Task: estimate the HSE06 result for strontium peroxide [C2/c].
Answer: volume per atom 15 Å^3/atom
Experiment gives SrO2 (I4/mmm) a volume of 13.76 Å³/atom (diffraction).

Q: What does PET-OMAD-S (machine-learned potential) give for Ta2Nb4C3 [P-3m1]?
A: The volume per atom is 14 Å^3/atom.

Q: What does MACE-MPA-0 (machine-learned potential) give for K4GaI5 [I4]?
A: The volume per atom is 45 Å^3/atom.

Task: estimate the vdW-DF-C09 result for YHBr2 [P63/mmc].
Answer: volume per atom 21 Å^3/atom

Task: estimate the PET-OMAD-S (machine-learned potential) result for InGa5BP7 [R3m].
Answer: volume per atom 20 Å^3/atom

Q: What does PBEsol give for Hf3TaCN3 [Pmm2]?
A: The volume per atom is 11 Å^3/atom.

Q: What does r2SCAN give for Ag2GaSn [P4/mmm]?
A: The volume per atom is 19 Å^3/atom.

Q: What does rev-vdW-DF2 give for WNbCSn [P-6m2]?
A: The volume per atom is 15 Å^3/atom.